First-principles data

| Compound | Symmetry | Case | experiment | Method | Remark | Result |
|---|---|---|---|---|---|---|
| lithium disilicate | Ccc2 | - | volume = 11.23 Å³/atom (293 K, diffraction) | r²SCAN+rVV10 | - | volume 11.2 Å3/atom |
| CsCu2Br3 | Cmcm | - | - | r²SCAN+rVV10 | - | mass density 4.95 g/cm^3; cohesive energy (E_coh) 3.18 eV per atom |
| thallium(I) oxide | R-3m | - | - | HSE06 hybrid DFT | - | computed smallest direct band-gap energy E_g,dir 0.78 eV; computed E_g^SOC 0.66 eV |
| PbPtO3 | Fd-3m | - | - | r2SCAN meta-GGA | - | computed band-gap energy 0.00 eV |
| Ca3LaBi3 | R3c | - | - | r²SCAN+rVV10 | - | volume 32.5 Å3/atom |
| ThCo2H6 | P6/mmm | - | - | r2SCAN meta-GGA | - | mass density 8.28 g/cm^3; cohesive energy (E_coh) 3.60 eV per atom; density of states at the Fermi level 0.12 per eV per atom |
| Bi2PtTeSe4 | P3m1 | compare: mixture | - | DFT-LDA | - | V_LDA 25.20 Å3/atom; E_f (LDA) -0.348 eV per atom |
| Rb3Au3P2 | R-3m | temperature: 600, doping: 19 | - | a constant relaxation time in PBEsol | - | CRTA Seebeck coefficient α at 600 K for 10¹⁹ cm⁻³ electron doping -426 μV K⁻¹; thermoelectric power from the band structure alone for 10¹⁹ holes/cm³ at 600 K 479 μV K⁻¹ |
| h-boron nitride | P63/mmc | - | optical gap = 5.96 eV (deep-UV photoluminescence) | rev-vdW-DF2 | - | computed band-gap energy 4.15 eV |
| AgNbS2 | P63/mmc | - | - | phonons alone in PBEsol, at 300 K | - | electron mean free path at 300 K 4.7 nm |
| MgPtTe | F-43m | - | - | r2SCAN meta-GGA | - | mass density 8.98 g/cm^3; E_hull (compound itself excluded from the hull) 78 meV/atom; cohesive energy (E_coh) 3.95 eV per atom; density of states at the Fermi level 0.13 per eV per atom |
| PdAg2Cd | P4/mmm | - | - | r2SCAN meta-GGA | - | ΔE_f -0.21 eV per atom |
| Ti2O3S | C2 | - | - | r2SCAN meta-GGA | - | computed band-gap energy 0.83 eV |
| LiHCl2 | R-3m | - | - | vdW-DF-cx | - | volume 18.1 Å3/atom |
| Rh3Pb2Se2 | R-3m | - | - | r2SCAN meta-GGA | - | volume 20.1 Å3/atom |
| Ra2LuTaO6 | Fm-3m | - | - | a calculation of effective masses (r²SCAN on HSE06's structure, without spin-orbit coupling) | - | direction-averaged hole mass 2.15 m_e; electron effective mass for density of states calculations 5.09 m_e; electron effective mass in the lightest direction 0.69 m_e; electron effective mass in the heaviest direction 0.69 m_e; energy of the next band above the CBM at the same k-point, relative to the CBM 1.16 eV; hole DOS mass 5.97 m_e |
| Mg4PdAg2Bi | P4/mmm | - | - | r2SCAN meta-GGA | - | mass density 6.72 g/cm^3; E_hull (compound itself excluded from the hull) 65 meV/atom; cohesive energy (E_coh) 2.67 eV per atom; density of states at the Fermi level 0.28 per eV per atom |
| Sr3O(O2)2 | C2/m | - | - | DD-r²SCANH with spin-orbit coupling | - | computed band-gap energy 6.50 eV |
| NaSCN | Pca21 | - | - | PBEsol, for one domain at 0 K | - | magnitude of d_33 along [001] 2.8 pC/N |
| AgAu | P4/nmm | - | - | r2SCAN meta-GGA | - | mass density 14.56 g/cm^3; E_hull (compound itself excluded from the hull) 37 meV/atom; cohesive energy (E_coh) 3.19 eV per atom; density of states at the Fermi level 0.27 per eV per atom |
| PbSnS2 | P21 | - | PbSnS2 (Pnma): optical gap = 1.05 eV | r²SCAN+rVV10 | - | computed band-gap energy 0.94 eV |
| SbAsO4 | P21/m | - | - | DD-r²SCANH with spin-orbit coupling | - | computed band-gap energy 5.80 eV |
| fergusonite yttrium tantalate | C2/c | - | optical gap = 5.0 eV (single crystal, absorption edge from Tauc plots of polarized transmittance) | HSE06 hybrid DFT | - | computed band-gap energy 5.74 eV |
| K2Ni3As3 | P-6m2 | - | - | r²SCAN+rVV10 | - | current spin polarisation (positive for majority spin) 0.0 %; Fermi velocity (RMS average) 3.33 10⁵ m/s; lowest intraband plasma frequency over all polarization directions 0.90 eV; ρλ product 22.1 10⁻¹⁶ Ω m²; ρλ along the best axis 8.4 10⁻¹⁶ Ω m²; resistivity × electron MFP, worst axis 118.3 10⁻¹⁶ Ω m² |
| RbAgThF6 | P-6 | - | - | r2SCAN meta-GGA | - | ΔE_f -3.41 eV per atom |
| lithium fluoride | - | - | band gap = 13.6 eV (direct) | PBE0 | - | computed band-gap energy 12.29 eV |
| SrCaNF | R3m | - | - | r2SCAN meta-GGA | - | mass density 3.91 g/cm^3; E_hull (compound itself excluded from the hull) 21 meV/atom; cohesive energy (E_coh) 4.53 eV per atom |
| MgVO(PO4)F2 | Aea2 | - | - | r2SCAN meta-GGA | - | magnetic moment 0.00 μB/atom |
| Ba2Mn2SbAsF2 | Pmma | - | - | r2SCAN meta-GGA | or more | m_h* along the heaviest direction 50 m_e |
| perovskite KZnF3 | Pm-3m | - | electronic permittivity = 2.17 (single crystal, infrared reflectivity at room temperature) | r2SCAN meta-GGA | - | electronic part of the relative permittivity (ε_el) 2.28 |
| dicesium disulfide | Immm | - | - | r²SCAN+rVV10 with independent particles and HSE06's gap, at long wavelengths | - | long-wavelength birefringence in the independent-particle approximation 0.171; n(0) (IPA) 1.80 |
| SeIBr2 | Imm2 | wavelength: 633, thickness: 10 | - | r²SCAN, for the best-conducting or the mean polarisation | - | lowest plasmon resonance energy (max-conductivity or avg. polarization) 4.01 eV; ħω at interband Im ε = 1 (best-conducting or mean polarization) 2.44 eV |